Calculated properties

- Y3Ga2Al3N8 in Cm: PBEsol mean distance between the gallium site and the 6 closest atoms 2.199 Å
- HfTaV2Si4 in Pmmm: revPBE (remark: doubtful: it includes the strain energy of another functional's geometry) ΔH_f -0.3 eV per atom
- AlB5N6 in #187: PBE+D3(BJ) length of lattice vector a 2.644 Å, unit-cell parameter c 19.67 Å, density 2.302 g/cc, mean nearest-neighbour (NN) spacing 1.527 Å
- PdNi3In2 in #187, -1.5% (0001) biaxial strain, out-of-plane dimension fixed: PBE electronic density of states near the Fermi level (within about 0.2 eV) 0.806 states/eV per atom
- beta-SiC, +3% [110] uniaxial strain: PW91 average electron effective mass 0.31 m_0 [measured: unstrained SiC (zincblende, F-43m): electron mass 0.31 m_e]
- ordered InAs0.25Sb0.75 in #65: r2SCAN length of lattice vector a 7.694 Å, cell length b 14.39 Å, unit-cell parameter c 3.765 Å, density 7.164 g/cc, mean nearest-neighbour (NN) spacing 3.085 Å
- EuPb3 in #123, applied [110]–[001] shear of +1.8%: PBEsol magnetization M 0.0 μB/atom
- orthorhombic ZnSb, -1% [100] uniaxial strain: r2SCAN+rVV10 theoretical energy band gap 0.3 eV [measured: unstrained ZnSb (Pbca): band gap 0.5 eV]
- GeSiAs2O in Cc: SevenNet-l3i5 (machine-learned potential) (remark: without LO-TO splitting) maximum zone-center phonon frequency (no LO-TO splitting) 760 cm⁻¹
- NaCl-type YSe: r2SCAN V/N 24 Å³ per atom [measured: volume 23.76 Å³/atom (diffraction)]
- ordered In0.5Ga0.5S, 2D form: HSE06@PBE (remark: doubtful) CBM depth below vacuum 4.4 eV
- CsPbI3 in Pm-3m: PBEsol V/N 49 Å³ per atom [measured: CsPbI3 (Pnma): volume 44.51 Å³/atom (295 K, diffraction)]
- ScMoGa2 in #25: PBEsol largest Ga–ligand distance in the first coordination shell 3.178 Å
- CaO2 in I4/mmm: vdW-DF-cx (remark: doubtful) hole conductivity effective mass (directional harmonic mean) 1.808 m_0
- YAl3InN5 in #44: PBE V/N 11 Å³ per atom
- ordered NbAs0.25P0.75 in #5, (001) biaxial strain, ε = +2.4%: PET-OMat-S (machine-learned potential) V/N 17 Å³ per atom
- rock-salt LuTe in Fm-3m: r2SCAN electronic density of states near the Fermi level (within about 0.2 eV) 0.534 states/eV per atom, avg. Fermi velocity v_F 8.433 10⁵ m/s
- PbHgSe2, 2D form, biaxial strain ε_∥ = +0.75%: PET-MAD-S 1.6 (machine-learned potential) strain-induced change in total energy 0.862 meV atom⁻¹, mean in-plane stress (σ_xx + σ_yy)/2 (negative in compression) 0.449 N/m
- Ag5FBr4 in #139: PET-MAD-S 1.6 (machine-learned potential) V/N 24 Å³ per atom
- monteponite (CdO), +1.6% [110] uniaxial strain: PBE V/N 14 Å³ per atom [measured: unstrained CdO (Fm-3m): volume 12.95 Å³/atom (diffraction)]
- In6GaAlN8 in P3m1, +3% biaxial strain in the (0001) plane, other dimensions held: LDA (remark: doubtful) strain-induced change in total energy 26.61 meV atom⁻¹
- vacancy-ordered double perovskite K2TiCl6 in #225: PBE0 theoretical lowest direct bandgap 4.172 eV
- VTiGe2 in Pmmn, on the lattice of HfTiGe2: r2SCAN (remark: doubtful) magnetization M 0.2 μB/atom
- cubic SrTiO3, -2% [110] uniaxial strain: PBEsol V/N 12 Å³ per atom [measured: unstrained SrTiO3 (Pm-3m): volume 11.91 Å³/atom (diffraction)]